DFT results

According to revPBE, AlNbO₄ (I4₁/a, tetragonal) has a calculated electronic band gap of 3.0 eV.
At the GFN1-xTB (tight binding) level, ordered Al₀.₅Ga₀.₅P (P3m1, trigonal) (-2% biaxial strain in the (0001) plane) shows a cell volume per atom of 21 Å³ per atom.
At the PET-OMAD-S (machine-learned potential) level, Hf₃Si₃N₈ (R3, rhombohedral) (+2.25% shear strain between [0001] and [1-100]) shows a strain energy of 1.418 meV/atom and a shear stress of 1.659 GPa.
At the revTPSS level, HfGeSi₂O₈ (P3m1, trigonal) shows a calculated smallest direct gap of 4.616 eV.
According to r2SCAN, CsFeCrF₆ (Imma, orthorhombic) has a maximum local spin moment of 3.740 μB.
At the EAM (force field) level, Co4Al3Fe (P4/mmm) (+3% biaxial strain in the (100) plane) shows a strain energy of 7.585 meV/atom and a mean biaxial stress (tension positive) of 3.081 GPa.
At the PBE level, PbVGe2 (P3m1) (remark: doubtful) shows a magnetic moment of 0.2 μB/atom.
At the revPBE level, a sheet of CoTe2 (-1% biaxial strain in its plane) shows a calculated electronic band gap of 0.0 eV.
At the EAM (force field) level, Ni₃Ag₃Al₂ (Pmm2, orthorhombic) (+1% biaxial strain in the (001) plane) shows a cell volume per atom of 15 Å³ per atom.
Experimentally, Pt (Fm-3m) has a volume of 15.09 Å³/atom (diffraction). At the MEAM (force field) level, Pt (Im-3m) shows a cell volume per atom of 15 Å³ per atom.
According to PET-OMat-S (machine-learned potential), MnNbO₄ (Cmmm, orthorhombic) (remark: not the ground state) has a cell volume per atom of 12 Å³ per atom.
At the PBE level, Gd₂SSe₂ (P6̄m2, hexagonal) shows a magnetic moment of 2.8 μB/atom.